Simulation summary

According to r²SCAN+rVV10, thallium antimony telluride in R-3m has an average volume per atom of 33 Å³ per atom. Experiment gives it a volume of 32.93 Å³/atom (diffraction). According to r2SCAN, Ba3MgO4 in Cmc21 has a theoretical Eg (direct) of 3.67 eV. According to r2SCAN, Ni2TeO6 in P-31m has a total magnetic moment per atom of 0.0 μ_B/atom. At the r2SCAN level, Ce2 Eu1 O4 in Fd-3m shows a modulus of rigidity of 35 GPa and an E of 94 GPa. According to r2SCAN, Co2 Gd1 Ni3 in P6/mmm has a theoretical band gap of 0.0 eV. According to r2SCAN, zinc-blende magnesium sulphide has a mass per unit volume of 2.06 g/cm³, a signed distance to the hull of all other phases (positive above) of 31 meV atom⁻¹ and a cohesive energy of the solid of 3.98 eV/atom. Experimentally, MgS (Fm-3m) has a cohesive energy of 185 kcal/mol, or 4.01 eV per atom (six-coordinate structure). Experimentally, MgS (cubic, Fm-3m) has a density of 2.68 g/cm³ (theoretical density). According to r2SCAN, antifluorite sodium selenide has a total magnetic moment per atom of 0.0 μ_B/atom. According to PBE, Fe2 K1 Ni4 Se2 in P4/mmm has a total magnetic moment per atom of 0.0 μ_B/atom. According to r²SCAN+D4, PF3 in P63mc has an E_form of -2.5 eV/atom. At the r2SCAN level, Si1 Ti1 Y1 in P4/nmm shows a highest magnetic moment on any atom of 0.70 μB, a magnetic polarization J of 0.09 T and an absolute DOS spin polarization at EF of 31 %. According to r²SCAN+rVV10, Be3 H7 Rb1 in P3m1 has a total magnetic moment per atom of 0.0 μ_B/atom. According to r2SCAN, B1 Co4 Lu1 in P6/mmm (no spin) has a mass per unit volume of 10.14 g/cm³, a cohesive energy of the solid of 5.01 eV/atom and a DOS at EF of 1.06 per eV per atom. According to r²SCAN+rVV10, V2MoO8 in P-3m1 has a mass per unit volume of 3.69 g/cm³, a signed distance to the hull of all other phases (positive above) of 78 meV atom⁻¹ and a cohesive energy of the solid of 5.79 eV/atom. At the PBE level, Li4 Si1 in R-3m shows an E_form of -0.2 eV/atom. At the r2SCAN level, Rb2In2H3 in C2/m shows an average volume per atom of 26 Å³ per atom. At the HSE06 level, double perovskite Ca2MgTeO6 shows a theoretical band gap of 5.2 eV.